formula & space group & case & method & result & experiment \\
\hline
Bi$_2$SrSe$_6$ & P$\bar{3}$1m & - & PBEsol & density of states within about 0.2 eV of the Fermi level 0.506 states/eV per atom & - \\
BiMnCa$_2$O$_6$ & C2/m & -2.4% [010] uniaxial strain & r2SCAN & density of states within about 0.2 eV of the Fermi level 0.187 states/eV per atom; spin polarisation near the Fermi level 5.07 %; largest spin moment on one atom 2.913 μB; energy relative to the unstrained cell 4.659 meV/atom; uniaxial stress, positive in tension -4.761 GPa & - \\
PtSrGe$_3$ & I4mm & ε$_{biax}$ = -3% in the (001) plane & vdW-DF-cx & density of states within about 0.2 eV of the Fermi level 0.295 states/eV per atom & - \\
Ir$_3$Si$_2$ & P$\bar{3}$m1 & ε$_{biax}$ = +2% in the (0001) plane & LDA (VWN) & density of states within about 0.2 eV of the Fermi level 0.209 states/eV per atom & - \\
Mn$_2$Zr & Fd$\bar{3}$m & - & PBEsol+SOC & density of states within about 0.2 eV of the Fermi level 1.144 states/eV per atom; largest spin moment on one atom 0.961 μB; largest orbital moment on one atom, in size 0.009 μB & - \\
Ir4CoAl5 & P4/mmm & +2.4% biaxial strain in the (001) plane, other dimensions held & MS2 & density of states within about 0.2 eV of the Fermi level 0.199 states/eV per atom; spin polarisation near the Fermi level 24.39 %; largest spin moment on one atom 0.863 μB & - \\
cadmium tin arsenide & Cm & - & r2SCAN & density of states within about 0.2 eV of the Fermi level 0.139 states/eV per atom & - \\
NiCo & Pm$\bar{3}$m & - & SCAN & density of states within about 0.2 eV of the Fermi level 0.897 states/eV per atom; mean Fermi velocity 4.108 10⁵ m/s; spin polarisation near the Fermi level -66.73 %; largest spin moment on one atom 1.955 μB & NiCo (alloy, Fm-3m): ordered moment = 1.8 μB (for Co, neutron diffuse scattering) \\
Y$_6$Mg$_2$N & Fm$\bar{3}$m & ε$_{biax}$ = -0.8% in the (001) plane & TASK & density of states within about 0.2 eV of the Fermi level 0.538 states/eV per atom & - \\
YAgCuPb & F-43m & - & PBEsol & density of states within about 0.2 eV of the Fermi level 0.335 states/eV per atom; mean Fermi velocity 8.482 10⁵ m/s & - \\
NbHf$_4$N$_4$ & I4/m & under 5 GPa & r²SCAN-L & density of states within about 0.2 eV of the Fermi level 0.311 states/eV per atom & - \\
SbInPAs & R3m & under 2 GPa & HSE06 & density of states within about 0.2 eV of the Fermi level 0.122 states/eV per atom & - \\